Simulation summary

Cr₂Ga (I4/mmm, #139) / r²SCAN / formation energy -0.08 eV per atom
Ag₂HgSiSe₂S₂ (C2, #5) / r²SCAN+rVV10 / formation energy -0.35 eV per atom
ScHf₃Si₄ (Pm, #6) / r²SCAN / formation energy -0.85 eV per atom
CaBi₂Se₄ (Pm, #6), non-spin-polarized / r²SCAN / formation energy -0.93 eV per atom
zinc(II) selenide (P6₂22, #180) / HSE06+D3 / formation energy -0.69 eV per atom [observed: ZnSe (F-43m): formation enthalpy = -160 kJ/mol (298 K, thermochemical tables)]
La₂Ir₃Ge₅ (Ibam, #72) / r²SCAN / formation energy -0.84 eV per atom
GdMoB₄ (Pbam, #55) / r²SCAN / formation energy -0.64 eV per atom
Sc₄SiS₂ (Cmcm, #63) / r²SCAN / formation energy -1.49 eV per atom